First-principles data

1. cubic Ba2 O6 Sn1 Zr1 (space group Fm-3m): PBEsol calculated E_g (direct) 4.157 eV; vs experimental value: BaZr0.5Sn0.5O3 (alloy, Pm-3m): band gap 4.2 eV (UV-vis diffuse reflectance at room temperature)
2. Sc3GaN4 (space group P4/mmm): PBE calculated E_g (direct) 0.227 eV
3. YScGaN3 (space group Imm2): PBE calculated E_g (direct) 1.610 eV
4. trigonal Cd1 Mg1 O4 Zn2 (space group P3m1), (11-20) biaxial strain, ε_∥ = +2.25%, ε_⊥ = 0: PBE0@PBE calculated E_g (direct) 2.670 eV
5. MgZnGa4O8 (space group F-43m), on the lattice of MgZnIn4O8: PBE0@PBE calculated E_g (direct) 3.747 eV; vs experimental value: unstrained Zn0.5Mg0.5Ga2O4 (alloy, spinel, Fd-3m): optical gap 4.75 eV (single crystal, pseudo-direct, optical absorption)
6. trigonal ordered Mg0.5Zn0.5Se (space group P3m1): HSE06@PBE calculated E_g (direct) 2.479 eV
7. HfO2 (space group C2/m): HSE06@PBE calculated E_g (direct) 7.160 eV; vs experimental value: HfO2 (monoclinic, P21/c): smallest direct gap 5.61 eV (powder, 300 K, diffuse reflectance)
8. K2HgTiTe4 (space group I-42m), -3% biaxial strain in the (001) plane: HSE06 calculated E_g (direct) 2.002 eV
9. orthorhombic Al1 In2 N3 (space group Immm): PBEsol calculated E_g (direct) 1.106 eV
10. tetragonal O6 Pb1 Sn1 Sr1 Zr1 (space group P4/mmm): RPBE calculated E_g (direct) 2.492 eV
11. S2 Se2 Sn1 Zr1, atomically thin sheet, biaxial strain ε_∥ = +3%: PBEsol calculated E_g (direct) 0.363 eV
12. CrSi2 (space group P6422), -1.2% uniaxial strain along [0001]: PBEsol calculated E_g (direct) 0.500 eV; vs experimental value: unstrained CrSi2 (P6222): smallest direct gap 0.67 eV (optical absorption)
13. monoclinic P1 Se3 Sr1 (space group P2_1/c), (001) biaxial strain, ε_∥ = +1.5%, ε_⊥ = 0: PBEsol calculated E_g (direct) 2.064 eV
14. tetragonal Cs1 K1 Mg1 S2 (space group P-4m2): PBE0@PBE calculated E_g (direct) 4.102 eV
15. ringwoodite (Mg2SiO4): PBE calculated E_g (direct) 4.792 eV; vs experimental value: Mg2SiO4 (forsterite, Pnma): optical gap 7.5 eV (single crystal, onset of absorption, possibly excitonic, band gap may be higher, optical transmission)
16. hexagonal Be1 La2 Sb2 Te1 (space group P-6m2), at 6 GPa: HSE06@PBE calculated E_g (direct) 1.178 eV